DFT results

r2SCAN+rVV10 predicts that C6H8Ag5N3O11S2 (C2/m) has a mean atomic volume of 10.7 Å³ per atom. When C6H8Ag5N3O11S2 (C2/m) is measured, the volume is 11.37 Å³/atom (295 K, diffraction).
r2SCAN+U+rVV10 shifted to the HSE06 gap predicts that MoPbCl6 (C2/c) has a RI (long-wavelength limit) of 2.21, a high-frequency dielectric constant ε∞ of 4.88, an index of refraction at 589 nm of 2.40, an optical anisotropy Δn in the long-wavelength limit of 0.174, an optical anisotropy Δn (589 nm) of 0.429 and a photon energy hν at the 1 per micron onset of direct absorption of 1.61 eV.
r2SCAN+rVV10 gives C12H12O2 (P21/c) an energy spacing of the two uppermost valence bands of 0.00 eV.
r²SCAN predicts that VMn2Tl3Se6 (C2/m) has an average Bader volume of Tl of 27.9 Å³, an average Bader volume of Mn of 11.7 Å³, an average Bader volume of V of 11.2 Å³ and an average Bader volume of Se of 27.8 Å³.
r2SCAN+rVV10 gives C5H9N3S (P-1) an electron DOS effective mass of 5.5 m_e, a conduction-band effective DOS at 300 K of 3.2e+20 cm⁻³, an energy offset of the second conduction band from the first of 0.26 eV, a hole effective mass mh* of 6.7 m_e, a hole DOS effective mass of 9.6 m_e and an effective DOS Nv (T = 300 K) of 7.5e+20 cm⁻³.
r2SCAN+rVV10 shifted to the HSE06 gap predicts that TlBiTeSe (R3m) has a no(589 nm) of 6.39 and a c-axis refractive index at 589 nm of 6.17.
HSE06 gives struvite-type TlMgAsO4·6H2O a calculated band gap Eg of 6.04 eV.
r²SCAN gives InZrHf2 (P4/mmm) an interband contribution to ε2 at 0.5 eV of 55, an interband contribution to ε2 at 0.75 eV of 58, an interband contribution to ε2 at 1 eV of 59, an interband contribution to ε2 at 1.25 eV of 39, an interband contribution to ε2 at 1.5 eV of 30 and an interband contribution to ε2 at 2 eV of 21.
r²SCAN gives La2IrPtZn (P4/nmm) a single-crystal elastic constant C11 of 115 GPa, a single-crystal elastic constant C12 of 68.0 GPa, a single-crystal elastic constant C13 of 56.9 GPa, a single-crystal elastic constant C33 of 97.5 GPa, a single-crystal elastic constant C44 of 26.2 GPa and a single-crystal elastic constant C66 of 23.4 GPa.
r²SCAN gives RuNi2Ti3 (P4/mmm) a minimum Ti–Ni interatomic distance of 2.59 Å and a minimum Ti–Ru interatomic distance of 2.64 Å.
r2SCAN+U gives CoLi4PoO6 (C2) a minimum Po–O interatomic distance of 2.04 Å, a minimum Co–O interatomic distance of 2.10 Å and a minimum Li–O interatomic distance of 2.10 Å.
r²SCAN predicts that PdRh2Zr3 (Cmmm) has a plasma frequency of 5.66 eV, a square root of the mean-square Fermi velocity of 4.79 ×10⁵ m/s, a resistivity–mean free path product (ρλ) of 7.67 ×10⁻¹⁶ Ω m², a lowest Drude plasma frequency of 4.77 eV, a max. plasma freq. of 6.15 eV and a ρ0λ along the best axis of 6.72 ×10⁻¹⁶ Ω m².
r²SCAN gives LiPuCo2P2 (P-3m1) a Fermi-level density of states g(EF) in the presence of SOC of 0.44 per eV per atom.
r2SCAN shifted to the HSE06 gap predicts that Ag2Te4O11 (P-1) has a principal refractive index at 589 nm (axis inclined 22° to c) of 2.26, a real part of the refractive index at 589 nm with the electric field 21° off the b axis of 2.30 and an index of refraction at 13° to the a-axis for a wavelength of 589 nm of 2.38.
r²SCAN predicts that SnCoMgLa2 (P4/mmm) has a Fermi-level density of states g(EF) in the presence of SOC of 0.42 per eV per atom.
r²SCAN gives AlAuBa (P213) a plasma frequency of 1.92 eV, a square root of the mean-square Fermi velocity of 4.30 ×10⁵ m/s and a resistivity–mean free path product (ρλ) of 58.7 ×10⁻¹⁶ Ω m².